First-principles data

- monoclinic double perovskite Lu2NiMnO6: r2SCAN+U bulk elastic modulus 201 GPa
- Er2GaS [Cmcm, #63]: r2SCAN meta-GGA formation energy from the elements -1.5 eV/atom
- (210)-oriented TaRhGa surface [Pnma, #62]: r2SCAN meta-GGA WF 4.4 eV
- (111)-oriented Y2AlGe surface [Amm2, #38]: r2SCAN meta-GGA surface formation energy 1.2 J/m^2
- Ti3Re2In [P4/mmm]: r2SCAN meta-GGA mean atomic volume 16 Å^3/atom
- Ni2Pd [I41/amd, #141]: r2SCAN meta-GGA formation energy from the elements 0.0 eV/atom
- (001)-oriented TbRh2Ge2 surface [I4/mmm, #139]: r2SCAN meta-GGA WF 2.7 eV
- zircon (ZrSiO4): HSE06 hybrid DFT mean atomic volume 11 Å^3/atom [experiment: volume = 10.91 Å³/atom (diffraction)]